DFT results

Compound & Symmetry & Case & Theory & Result & observed \\
\hline
NiFeB & #46 & ε = +2.4% along [010], all other strain components zero & DFT-PBEsol & density of states within about 0.2 eV of the Fermi energy 0.806 states/eV per atom; spin polarization near E$_F$ -36.36 %; largest single-site spin moment (m$_{max}$) 1.929 Bohr magnetons; longitudinal stress in uniaxial tension (+) or compression (−) 9.110 GPa & - \\
fcc cobalt metal & - & - & DFT (LDA) & density of states within about 0.2 eV of the Fermi energy 1.156 states/eV per atom; average Fermi velocity 3.692 10⁵ m/s; spin polarization near E$_F$ -67.29 %; largest single-site spin moment (m$_{max}$) 1.618 Bohr magnetons & Co (cubic close-packed (fcc), nanocrystalline, Fm-3m): ordered moment = 1.8 μB (film, 21.6 nm, for Co, 300 K, SQUID magnetometry) \\